Calculated properties

Formula; Space group; Case; expt.; Method; Remark; Result
ordered W0.4Mo0.6; C2/m; -; -; EAM (force field); -; mean atomic volume 16 Å^3/atom
SnCa3I8; P3m1; lattice fixed to that of Pb3SnI8; -; rev-vdW-DF2; -; "average nearest-neighbor distance 3.170 Å; average nearest-neighbor distance at the 6-coordinate Ca site 3.154 Å"
Co3Mg2O5; Imm2; -; -; r2SCAN meta-GGA; -; "mass per unit volume 4.392 g/cm^3; average nearest-neighbor distance 1.931 Å; lattice parameter along the a axis 3.194 Å; length of lattice vector b 15.95 Å; length of lattice vector c 4.534 Å; average nearest-neighbor distance at the 4-coordinate Co site 1.972 Å"
InSb; Fm-3m; lattice fixed to that of InAs; -; DFT (PBEsol); -; "DOS within ~0.2 eV of E_F 0.499 states/eV per atom; average band velocity magnitude at E_F 11.21 10⁵ m/s"
ordered MgS0.25Te0.75; P-4m2; +0.75% (001) biaxial strain; -; PET-OMat-S (machine-learned potential); -; "E(ε) − E(0) 0.405 meV per atom; average in-plane stress (σ_xx + σ_yy)/2 (tensile > 0) 0.278 GPa"
MgAgCsSe2; P-4m2; lattice fixed to that of CsKMgSe2; -; DFT (PBEsol); -; "average nearest-neighbor distance 2.980 Å; average nearest-neighbor distance at the 8-coordinate Ag site 3.338 Å"
MnAl4; Im-3m; -; MnAl4 (P63/mmc): formation enthalpy -108.4 kJ/mol; SevenNet-0 (machine-learned potential); -; formation energy -0.2 eV atom⁻¹
Na2O6IBr; Cm; -; -; DFT (PBEsol); -; average nearest-neighbor distance at the 12-coordinate Na site 3.182 Å
NbP; I4_1md; +3% [001] uniaxial strain; unstrained NbP (non-centrosymmetric body-centred tetragonal (NbAs type), I41md): highest zone-centre phonon 389.2 cm⁻¹ (single crystal, 300 K, polarized micro-Raman); PET-MAD-S 1.6 (machine-learned potential); without LO-TO splitting; highest optical phonon frequency at Γ 355 1/cm
HfTiN; Pmn21; -1.6% uniaxial strain along [010]; -; r2SCAN meta-GGA; -; "lattice parameter along the a axis 3.145 Å; length of lattice vector b 5.103 Å; length of lattice vector c 5.158 Å; mass per unit volume 9.641 g/cm^3; average nearest-neighbor distance 2.135 Å; shortest N nearest-neighbour distance 2.103 Å"
GeZrN2; P-6m2; -; -; PET-OMAD-S (machine-learned potential); -; lowest optical-branch frequency at the BZ center (negative for an imaginary mode) -127.4 1/cm
ordered Cd0.8Zn0.2Te; Imm2; -2% (001) biaxial strain; Cd0.8Zn0.2Te (alloy, F-43m): optical gap 1.57 eV (300 K, transmission cut-on energy, optical transmission); GLLB-SC; -; calculated VBM–CBM gap 1.3 eV
PbIn; R-3m; -; -; DFT (PBE); -; compression modulus 38 GPa
Al4Ni2Ta3; C222; -; -; EAM (force field); without LO-TO splitting; highest optical phonon frequency at Γ 298 1/cm
ordered Hf0.25Zr0.75O2; P-4m2; (100) biaxial strain, ε_∥ = +2.25%, ε_⊥ = 0; -; AM05; -; "E(ε) − E(0) 12.40 meV per atom; average in-plane stress (σ_xx + σ_yy)/2 (tensile > 0) 7.474 GPa"
ordered AuCl0.5Br0.5; P3m1; -; -; DFT (PBEsol); without LO-TO splitting; highest optical phonon frequency at Γ 285 1/cm